Calculated properties

compound & symmetry & system & theory & remark & enthalpy of formation [eV/atom] & lab value \\
\hline
ordered W0.5Mo0.5O3 & Pm, no. 6 & - & r2SCAN+rVV10 & doubtful: it includes the strain energy of another functional's geometry & -2.17 & - \\
PtS2Se2Sn & Pm, no. 6 & 2D slab, 1-layer slab & LDA & doubtful: it includes the strain energy of another functional's geometry & -0.39 & - \\
CuNi & Pm-3m, no. 221 & - & PET-OMat-S (machine-learned potential) & - & 0.08 & - \\
HfO6Si2 & C2, no. 5 & - & PBE & doubtful: it includes the strain energy of another functional's geometry & -2.93 & - \\
AlCs3O3 & P21/c, no. 14 & - & PBEsol & - & -1.98 & - \\
TaNbSe8 & P422 & - & LDA & doubtful: it includes the strain energy of another functional's geometry & -0.54 & - \\
BaCu & P63/mmc, no. 194 & - & MACE-MPA-0 (machine-learned potential) & - & -0.07 & - \\
N8Nb7Ti & Pmm2, no. 25 & - & SCAN & doubtful: it includes the strain energy of another functional's geometry & -1.41 & - \\
ordered In0.5Ga0.5Se & P-3m1, no. 164 & 2D slab, 1-layer slab & PBEsol+D3(BJ) & doubtful: it includes the strain energy of another functional's geometry & -0.36 & - \\
ordered PdSi0.5Ge0.5 & Pmc21, no. 26 & - & PBEsol & - & -0.56 & - \\
Hf2S6Zr & P-31m, no. 162 & 2D slab, 1-layer slab & PBE & doubtful: it includes the strain energy of another functional's geometry & -1.64 & - \\
ordered InSnO3I0.5Br0.5 & Fmmm, no. 69 & - & r2SCAN+D3(BJ) & doubtful: it includes the strain energy of another functional's geometry & -1.15 & - \\
CuAl2O4 & Fd-3m & - & SevenNet-0 (machine-learned potential) & - & -2.32 & formation enthalpy = -1824 kJ/mol (powder, DSC of the reaction with CO) \\
Sn2GeSiO8 & C2/m & - & PBEsol & - & -1.83 & - \\
CdSnTe2 & R-3m, no. 166 & - & PBE & - & -0.28 & - \\
Mo3Se3Te5Zr & Pm, no. 6 & 2D slab, 1-layer slab & vdW-DF-C09 & doubtful: it includes the strain energy of another functional's geometry & -0.36 & - \\
Li3N & P6/mmm & - & r2SCAN & doubtful: it includes the strain energy of another functional's geometry & -0.41 & formation enthalpy = -164.6 kJ/mol, or -0.4265 eV/atom (298 K) \\
Al2AsIn4N4P & Cm, no. 8 & - & SevenNet-0+D3(BJ) (machine-learned potential) & - & -0.19 & - \\
ordered TiCl1.5IBr0.5 & Pm, no. 6 & - & optB88-vdW & - & -1.72 & - \\
Al5CoNi4 & P4/mmm, no. 123 & - & SevenNet-0 (machine-learned potential) & - & -0.67 & - \\
Al4As3Ga2I3 & Cm, no. 8 & - & rVV10 & - & -0.29 & - \\
GeNiPdSi & P21, no. 4 & - & r2SCAN+rVV10 & doubtful: it includes the strain energy of another functional's geometry & -0.27 & - \\
ordered W0.5Mo0.5S1.5Se0.5 & Cm, no. 8 & 2D slab, 1-layer slab & rev-vdW-DF2 & doubtful: it includes the strain energy of another functional's geometry & -0.84 & - \\
ferroelectric LiO3Ta & R3c, no. 161 & - & PBEsol & doubtful: it includes the strain energy of another functional's geometry & -2.79 & formation enthalpy = -1419.2 kJ/mol, or -2.9418 eV/atom (hexagonal, 298 K) \\
CN2Ta3 & Cm, no. 8 & - & r2SCAN & - & -1.01 & - \\
LuNaSSe & I41md, no. 109 & - & MACE-MPA-0 (machine-learned potential) & - & -1.71 & - \\
Cd2Sn2As3P & C2 & - & LDA & - & -0.06 & - \\
MnP-type GeNi & - & - & PBE & - & -0.31 & - \\
ordered Ga0.25Al0.75As & Pm, no. 6 & - & PET-MAD-S 1.6 (machine-learned potential) & - & -0.56 & - \\
AsLi2O6Sb & R3, no. 146 & - & SevenNet-l3i5 (machine-learned potential) & - & -1.62 & - \\
S2Ta & R-3m, no. 166 & 2D slab, 1-layer slab & PBE+D3(BJ) & - & -1.03 & - \\
ordered Al0.25In0.75 & Pm-3m, no. 221 & - & PBEsol & - & 0.11 & - \\